Experimentally, unstrained Al4CO4 (Cmc21) has a volume of 12.46 Å³/atom (diffraction). We ran MACE-MPA-0 (machine-learned potential) on Al4CO4 [Cmc21] (+0.5% uniaxial strain along [001]) and found that its volume per atom is 12.6 A^3/atom.

When Mg2Y3Tl intermetallic [P-3m1] is calculated with r2SCAN meta-GGA, the N(E) within ~0.2 eV of EF is 0.780 states/eV per atom, the Voigt–Reuss–Hill shear modulus is 30.96 GPa, the isotropic Young's modulus in the Voigt–Reuss–Hill (VRH) scheme is 77.33 GPa, the elastic stiffness constant C11 is 107.5 GPa, the elastic stiffness constant C12 is 30.71 GPa and the elastic stiffness constant C13 is 17.23 GPa.

When MnRu2Co intermetallic [I4/mmm] is calculated with PBEsol+DMFT (remark: not the ground state), the largest screened d-shell local moment in the paramagnetic phase is 1.325 μ_B, the largest equal-time local magnetic moment of any d shell is 2.424 μ_B and the mass enhancement factor is 1.946.

When C6H10Cl4N4Ni [P-1] (on the lattice of C6H10Cl4N4Pt) is calculated with mTASK, the calculated band gap is 1.61 eV.

We ran DD-RSH-CAM on KNCO [R3m] and found that its calculated minimum direct band gap is 9.236 eV.

We ran r2SCAN meta-GGA on TiAl2 intermetallic [Cmmm] (+4.5% shear deformation between [001] and [010]) and found that its reflectance at 589 nm is 55.96 %, its refractive index n (λ = 589 nm) is 3.237, its extinction coefficient κ (λ = 589 nm) is 3.384, its refractive index n (λ = 193 nm) is 1.465 and its extinction coefficient κ (λ = 193 nm) is 3.113.

Experiment gives FeBr3 (R-3) at ambient pressure an ordered moment of 4.9 μB (single crystal, for Fe, 4.8 K, single-crystal neutron diffraction). We ran LAK on iron bromide (FeBr3) [R-3] (at p = 0.5 GPa) and found that its maximum site-projected spin moment is 3.935 μ_B.

When BiLiSi2O6 [R3] is calculated with r2SCAN meta-GGA, the hole effective mass (harmonic mean over directions) is 1.246 m_0.

When Nb2SiC [P6_3/mmc] is calculated with r²SCAN-L, the volume per atom is 14.0 A^3/atom.

We ran PBEsol+DMFT on titanium nickel germanide (TiNi6Ge6) [P6/mmm] and found that its largest screened d-shell local moment in the paramagnetic phase is 0.424 μ_B, its largest equal-time local magnetic moment of any d shell is 1.653 μ_B and its mass enhancement factor is 1.331.

We ran RPA@r²SCAN on cubic perovskite PbBaO3 and found that its E_f is -1.90 eV/atom.

We ran r2SCAN meta-GGA on Mg6Pb2Se4Te3S [Fmm2] (ε_biax = -3% in the (001) plane, all other strains zero) and found that its CBM effective mass is 0.40 m_0.